silicon carbide [P6_3/mmc]; GFN1-xTB (tight binding); Hill shear modulus: 120.5 GPa; Hill Young's modulus EH: 300.5 GPa; elastic stiffness constant C11: 374.9 GPa; elastic stiffness constant C12: 113.8 GPa; elastic stiffness constant C13: 90.68 GPa; elastic stiffness constant C33: 442.1 GPa; vs lab value: SiC (α, P63mc): shear modulus 191 GPa (polycrystal, dynamic resonance), Young's modulus 390 GPa (ceramic, sintered)
Mg3 O4 Zn1 [P4/mmm]; SevenNet-l3i5 (machine-learned potential); θD from the mean sound velocity: 704.7 K
K2 S6 Sb2 Ti1 [P-3]; PBEsol (remark: doubtful); CBM effective mass: 0.70 m_e
rutile titanium dioxide, +1.5% biaxial strain in the (100) plane; PBEsol; E(ε) − E(0): 4.444 meV atom⁻¹; average of the two in-plane principal stresses (tension taken as positive): 4.852 GPa
Fe1 Mo2 [P-3m1], P-3m1 order with 42% unlike pairs; LDA (remark: doubtful: it includes the strain energy of another functional's geometry); formation enthalpy: 0.13 eV atom⁻¹
Li2VNbO6 [R-3]; PET-OMAD-S (machine-learned potential) (remark: without LO-TO splitting); maximum zone-center phonon frequency (no LO-TO splitting): 855 1/cm
Li2 O6 Ti1 W1 [R3]; PBE (remark: doubtful); CBM effective mass: 1.44 m_e
gallium telluride, 2D sheet; LDA; ionization potential: 5.52 eV
In2Al2N3As [Pm], +1.12% shear strain between [100] and [010]; PBEsol; E(ε) − E(0): 0.269 meV atom⁻¹; shear component of the stress tensor: 0.503 GPa
Ge1 Mg4 O8 Sn1 [P3m1]; MACE-MPA-0 (machine-learned potential); minimum optical phonon frequency ω_min at the Γ point (imaginary modes negative): 80.66 1/cm
Ge1 Pb1 S1 Te1 [R3m]; PET-OMat-S (machine-learned potential); elastic stiffness constant C44: 16.71 GPa; Poisson's ratio (Hill): 0.271; longitudinal sound speed in the polycrystalline material: 2.825 km s⁻¹; shear sound speed (polycrystalline): 1.584 km s⁻¹; θD from the mean sound velocity: 172.4 K
Co4 Ni1 Si4 V3 [Pm], -2.4% biaxial strain in the (001) plane, other dimensions held; PBE; net magnetic moment μ: 0.11 μ_B/atom
Ni2In-type barium hydride; PBEsol; formation enthalpy: -0.54 eV atom⁻¹; vs lab value: BaH2 (distorted PbCl2 type, Pnma): formation enthalpy -40.9 kcal/mol
SrCaZr2O6 [Pmm2]; HSE06@PBE; theoretical bandgap energy: 5.27 eV
Ag1 Cu1 In2 S4 [I-4]; PBEsol; cell length a: 5.613 Å; c-axis lattice parameter: 11.29 Å; ρ_calc: 4.941 g/cm3; average nearest-neighbor distance: 2.360 Å
Eu2 O6 Sn1 Ti1 [P4/mmm]; r2SCAN (remark: doubtful: it includes the strain energy of another functional's geometry); formation enthalpy: -2.96 eV atom⁻¹
CuGaAl [Fmmm]; PBEsol; electronic density of states near the Fermi level (within about 0.2 eV): 0.339 states/eV per atom
Al2 Bi1 La1 O6 [P4/mmm]; LDA; ρ_calc: 7.973 g/cm3; average nearest-neighbor distance: 2.016 Å; cell length a: 3.731 Å; c-axis lattice parameter: 7.450 Å; average of the 12 shortest interatomic distances from the Bi site: 2.637 Å
C1 Ge2 O2 [I-4m2], -0.5% biaxial strain in the (001) plane; PBE+D3(BJ) (remark: without LO-TO splitting); maximum zone-center phonon frequency (no LO-TO splitting): 782 1/cm
magnesium titanate [C2/m], +2% biaxial strain in the (001) plane; MACE-MPA-0+D3(BJ) (machine-learned potential); E(ε) − E(0): 7.085 meV atom⁻¹; average of the two in-plane principal stresses (tension taken as positive): 5.019 GPa
MgZnSi2O6 [Cm], on the lattice of MgZnGe2O6; r2SCAN; average nearest-neighbor distance: 1.760 Å; average distance from the Si site to its first coordination shell: 1.824 Å
TaSe2, sheet, +1.5% uniaxial strain along a shortest lattice vector, other dimensions held; r2SCAN; WF: 5.57 eV
manganese thiochromite [C2/m]; PBEsol; net magnetic moment μ: 0.16 μ_B/atom; vs lab value: MnCr2S4 (Fd-3m): saturation moment per atom 0.1757 μB (single crystal, 1.8 K, SQUID magnetometry)
Ge2 Hf1 N4 O2 Si1 [P1], +2% uniaxial strain along [010]; RPBE; CBM effective mass: 0.45 m_e